Simulation summary

r2SCAN run on TiTc in Pm-3m, (221) surface finished: γ_surf = 2.88 J m-2
HSE06 with spin-orbit coupling run on Sr₃GaSbO₇ in I4mm finished: CBM spin splitting (HSE06) = 0.000 meV, HSE06+SOC band gap = 3.14 eV, VB-edge spin splitting Δv from HSE06 = 0.000 meV, HSE06 valence-band-edge Rashba constant = 0.00 eV Å, αR (CBM, HSE06) = 0.028 eV Å, offset of the smallest direct gap above the band gap from the HSE06 hybrid functional with spin-orbit interaction = 0.57 eV
HSE06, with r2SCAN's spin-orbit correction run on Ag₂AlBS₄ in I-4 finished: calculated photodiode Eg = 3.19 eV
r2SCAN run on Ba₄Nb₂O₉ (10-13) in P6₃/m finished: γ_surf = 0.82 J m-2
r2SCAN run on cubic CdO2 in Pa-3 finished: formation energy from the elements = -0.67 eV per atom
r2SCAN run on ferroelectric orthorhombic ZrO₂ finished: low-frequency dielectric constant = 25.8; vs expt.: ZrO2 (phase not stated): static permittivity = 25 (gate dielectric)
r2SCANh run on β-Lu₂Si₂O₇ finished: calculated E_gap = 6.24 eV; vs expt.: optical gap = 7.15 eV (10 K, exciton peak in synchrotron VUV luminescence excitation)
rev-vdW-DF2 run on Al₂Te₅ in C2/m finished: formation energy from the elements = -0.32 eV per atom
r2SCAN run on CdSn₂As₂ in I4₁/amd finished: magnetization M = 0.00 μB/atom
r2SCAN+U run on FeAs₂O₆ in P-31m finished: average volume per atom = 10.2 Å³ per atom
r2SCAN run on Fe₄Ni₅ in I4/mmm finished: maximum atomic magnetic moment μ_max = 3.04 μB, μ_0M_s = 1.80 T, absolute value of the spin polarization at EF = 69 %, lowest energy among non-FM spin configurations, referenced to FM = 73 meV per magnetic atom
r2SCAN+DMFT at 600 K with a fixed double counting run on Co₂B in I4/mcm (remark: with mostly assumed scattering) finished: paramagnetic DMFT electronic thermal conductivity at 600 K = 28.7 W/mK
G0W0 with spin-orbit coupling run on PbLu2S4 in Pnma finished: calculated E_gap = 2.90 eV
G0W0 from r2SCAN run on CuAl in Pm-3m finished: G0W0 electron lifetime at 2 eV = 11.5 fs, mean free path for inelastic scattering of 2 eV electrons at the G0W0 level = 17.8 nm, mean free path for inelastic scattering of 5 eV electrons at the G0W0 level = 4.4 nm, G0W0 quasiparticle lifetime of holes 2 eV below the Fermi level = 16.8 fs, G0W0 hole inelastic mean free path at 2 eV = 17.8 nm
r2SCAN run on Ba₂S₃ in P2₁/c finished: B0 = 34 GPa
HSE06, on the structure from r2SCAN+U, of the electrons alone, at long wavelengths run on Ni₂Mo₃O₈ in P6₃mc finished: optical anisotropy Δn = 0.460, refractive index = 2.434